Simulation summary

We ran SevenNet-l3i5 (machine-learned potential) on ordered Cs0.5Rb0.5O in C2/c and found that its volume per atom is 24.9 Å³/atom.
When CaLa2O6Rh in R-3 (-2.25% biaxial strain in the (0001) plane) is calculated with r2SCAN meta-GGA (remark: doubtful: the average over energy may be far from the value at the Fermi level itself, and can even change the other way), the density of electronic states g(E) within roughly 0.2 eV on either side of the Fermi level is 0.492 states/eV per atom.
When Al3AsGa5Sb7 in Pmm2 is calculated with DFT-LDA, the directionally averaged hole effective mass (harmonic mean) is 0.080 m₀.
When CH8AsN3O4 in P21/c (at 2 GPa) is calculated with HSE06+D3, the calculated smallest direct gap is 5.777 eV.
We ran DFT-LDA on AgAl4Mn3 in Pmmm and found that its density of electronic states g(E) within roughly 0.2 eV on either side of the Fermi level is 0.909 states/eV per atom, its spin polarization near the Fermi level is -56.43 % and its highest spin moment of any atom is 1.557 μB.
When CuGaSe2 in P42/m is calculated with HSE06 hybrid DFT, the ΔHf is -0.53 eV atom⁻¹. In the lab, CuGaSe2 (I-42d) shows a formation enthalpy of -316.6 kJ/mol, or -0.8203 eV/atom.
We ran GFN1-xTB (tight binding) on NbPt8 in I4/mmm (remark: without LO-TO splitting) and found that its ω_max(Γ) is 140 cm⁻¹.
We ran r2SCAN meta-GGA on ordered GeSe0.5S1.5 in Pmc21 (remark: doubtful) and found that its index of refraction n for 589 nm light is 3.941.
When FePt2Rh in I-4m2 is calculated with DFT-LDA, the net magnetic moment μ is 0.81 μ_B/atom.
When CrNiPdPt in P2/m is calculated with r2SCAN meta-GGA (remark: not the ground state), the volume per atom is 13.9 Å³/atom.
When Rh7Ti in Fm-3m is calculated with DFT-LDA (remark: doubtful: the k-mesh, or the interpolation on it, may be too coarse), the density of electronic states g(E) within roughly 0.2 eV on either side of the Fermi level is 0.879 states/eV per atom.
When IrRu3Zr2 in R-3m (+1.5% biaxial strain in the (0001) plane, other dimensions held) is calculated with GGA-PBEsol, the strain energy is 11.16 meV per atom and the mean biaxial stress (tension positive) is 7.859 GPa.
When MnNiRhTa in I-4m2 (on the lattice of TaMnIrRh) is calculated with PET-OMat-S (machine-learned potential) (remark: doubtful: it relaxed to a cell whose proportions differ from the given one's by over 8%), the modulus of rigidity (Hill average) is 48.04 GPa, the Hill Young's modulus EH is 129.2 GPa, the νH is 0.345, the isotropic aggregate VP is 4.300 km/s, the polycrystalline transverse sound velocity is 2.093 km/s and the elastic Debye temperature θD is 283.6 K.
When CuZr in Cm is calculated with GGA-PBEsol, the calculated band-gap energy is 0.00 eV.
When Cr2Co3Cu in P4/mmm is calculated with GGA-PBEsol, the density of electronic states g(E) within roughly 0.2 eV on either side of the Fermi level is 1.197 states/eV per atom and the spin polarization near the Fermi level is -14.94 %.
When CrFe2Rh in I4/mmm is calculated with r2SCAN meta-GGA (remark: doubtful; without LO-TO splitting), the ω_max(Γ) is 269 cm⁻¹.
We ran HSE06+D3(BJ) on C10H12O8 in P-1 (at 1.5 GPa) and found that its calculated smallest direct gap is 4.586 eV.
We ran AM05 on AgTi7 in Fm-3m (remark: doubtful: it includes the strain energy of another functional's geometry) and found that its ΔHf is 0.09 eV atom⁻¹.
When AsGa3N5Sb3 in P3m1 (at 3 GPa) is calculated with SCAN+rVV10, the calculated band-gap energy is 0.00 eV.
We ran r2SCAN meta-GGA on PbAu2SiS4 in I222 and found that its me* is 0.53 m₀.
When ordered In0.5Sc0.5N in P-3m1 is calculated with DFT-LDA (remark: doubtful: it includes the strain energy of another functional's geometry), the ΔHf is -1.08 eV atom⁻¹.
We ran GGA-PBEsol on Ni8Li in I4/mmm and found that its polycrystalline transverse sound velocity is 3.308 km/s and its elastic Debye temperature θD is 503.4 K.
When Mo2Ni7 in C2/m is calculated with r2SCAN meta-GGA, the reflectance at 589 nm is 69.10 %, the index of refraction n for 589 nm light is 3.356, the index of refraction n for 193 nm light is 0.895 and the optical constant k at λ = 193 nm is 1.984.
We ran r²SCAN-L on H2NTl in P21/m (+1% biaxial strain in the (001) plane) (remark: doubtful: a label or description may not fit the structure that was computed) and found that its directionally averaged hole effective mass (harmonic mean) is 0.837 m₀.
When CuMnO2 in P-1 is calculated with PBE0, the highest spin moment of any atom is 3.741 μB. Experiment gives it an ordered moment of 3.03 μB (triclinic low-temperature crednerite (C-1 setting), for Mn, 4 K, neutron powder diffraction).
When C2H4O2SSe in Pc is calculated with rVV10, the ΔHf is -0.32 eV atom⁻¹.
We ran SevenNet-0 (machine-learned potential) on Cs2LuScTe4 in R-3m and found that its ΔHf is -1.33 eV atom⁻¹.
When Sc4ZrAu in P4/mmm is calculated with r²SCAN+SOC, the volume per atom is 23.0 Å³/atom.
When C6H16O14 in P-1 (-0.5% biaxial strain in the (001) plane) is calculated with rVV10, the directionally averaged hole effective mass (harmonic mean) is 1.848 m₀.
We ran PET-OMat-S (machine-learned potential) on AgCa4Pt in C2/c (+2.4% biaxial strain in the (001) plane, other dimensions held) and found that its strain energy is 6.806 meV per atom and its mean biaxial stress (tension positive) is 1.413 GPa.
When PtGeNiSi3 in Pm is calculated with r2SCAN meta-GGA, the ΔHf is -0.15 eV atom⁻¹.
When bismuth orthoniobate (BiNbO4) in Cmc21 is calculated with MACE-MPA-0+D3(BJ) (machine-learned potential), the volume per atom is 14.0 Å³/atom. Measurements on BiNbO4 (P-1) find a volume of 13.55 Å³/atom (diffraction).